Ga3NPSb (P3m1) / PET-MAD-S 1.6 (machine-learned potential) / atomic volume 20 Å3/atom
orthorhombic FeTi₃ (Immm) / vdW-DF2 / atomic volume 16 Å3/atom
CaPdCuZn (R3m) / WC / atomic volume 19 Å3/atom
rhombohedral Ga₅N₄P (R3m) / DFT-HSE06 / atomic volume 13 Å3/atom
D022 zirconium trialuminide / AM05 / atomic volume 17 Å3/atom
HfNbO4 (I41md) / DFT-PBEsol / atomic volume 12 Å3/atom
cubic InRhPtSc (F4̄3m) / DFT-PBEsol / atomic volume 17 Å3/atom
Ti2PtAl5 (Cmmm) / rev-vdW-DF2 / atomic volume 15 Å3/atom
PbGe3C2 (P3m1), at 5 GPa / PET-MAD-S 1.6 (machine-learned potential) / atomic volume 17 Å3/atom
trigonal TaNbSi₂C₄ (P3m1) / PET-OMAD-S (machine-learned potential) / atomic volume 12 Å3/atom
trigonal ordered In₀.₅Ga₁.₅Sb (P3̄m1) / DFT-r2SCAN / atomic volume 24 Å3/atom
trigonal tantalum hemicarbide (Ta₂C) (P3̄1m) / r²SCAN+SOC / atomic volume 14 Å3/atom [experimental value: Ta2C (P-3m1): volume 13.77 Å³/atom (293 K, diffraction)]
orthorhombic Fe₂RuIrSr₂Ge₄ (C222) / MACE-MPA-0 (machine-learned potential) / atomic volume 19 Å3/atom
tetragonal Co₂LaBGe (I4mm) / DFT-r2SCAN / atomic volume 15 Å3/atom
trigonal Al₃InB₂Sb₆ (P3m1) / N12 / atomic volume 26 Å3/atom
RbCsPtF6 (P312) / DFT-r2SCAN / atomic volume 22 Å3/atom
hexagonal InY₂ (P6₃/mmc), uniaxially strained by +2.4% along [11̄00] / r²SCAN+SOC / atomic volume 29 Å3/atom [experimental value: unstrained InY2 (P63/mmc): volume 28.26 Å³/atom (diffraction)]
In2AlBN4 (I-4), +1% uniaxial strain along [110] / DFT-PBEsol / atomic volume 11 Å3/atom
rhombohedral Mg₄Cd₂S₅Se (R3m) / DFT-PBEsol / atomic volume 24 Å3/atom
AcBr2I (Cmcm), +3% uniaxial strain along [010] / DFT-PBEsol / atomic volume 33 Å3/atom
rhombohedral SnCdNaRbCl₆ (R3) / DFT-r2SCAN / atomic volume 29 Å3/atom
monoclinic CaSe₂ (C2/c) / DFT-PBEsol / atomic volume 25 Å3/atom
rhombohedral NiLa₂Te (R3̄m) / DFT-HSE06 / atomic volume 30 Å3/atom
rhombohedral VTaMo₂C₄ (R3̄m) / r²SCAN+SOC / atomic volume 10 Å3/atom
monoclinic Ga₃Zr₅HfN₃ (Cm) / GAM / atomic volume 16 Å3/atom
orthorhombic tridymite (SiO2) (C2221), -0.5% biaxial strain in the (001) plane / Tersoff (force field) / atomic volume 16 Å3/atom [experimental value: unstrained SiO2 (C2221): volume 15.08 Å³/atom (diffraction)]
tetragonal LiNi₅ (P4/mmm) / DFT-r2SCAN / atomic volume 11 Å3/atom
ScYPt2 (Amm2) / PET-MAD-S 1.6 (machine-learned potential) / atomic volume 20 Å3/atom
BaAgAl2Si (Imm2) / PET-MAD-S 1.6 (machine-learned potential) / atomic volume 22 Å3/atom
TeO2 (C2), at 3 GPa / DFT-HSE06 / atomic volume 15 Å3/atom [experimental value: TeO2 (P41212) at ambient pressure: volume 14.66 Å³/atom (diffraction)]
Hf2CoN (Cmcm), -0.8% uniaxial strain along [010] / HSEsol / atomic volume 13 Å3/atom
tetragonal NbIn₃Te₂ (I4/mmm) / DFT-PBEsol / atomic volume 27 Å3/atom